Calculated properties

According to r2SCAN, the (111) surface of Zn2V3N (space group P4_132) has a surface energy of 2.58 J/m2.
According to r2SCAN+rVV10, K3SbS3 (space group P2_13) has a shear modulus of 11 GPa and a Young's modulus of 27 GPa.
At the r2SCAN level, ordered Zr0.75Ti0.25Fe2 (space group R3m) shows a net magnetic moment of 1.17 μB/atom.
At the r2SCAN+U level, MnNaSi2O6 clinopyroxene shows a volume of 10.6 Å³/atom. When it is measured, the volume is 10.60 Å³/atom (diffraction).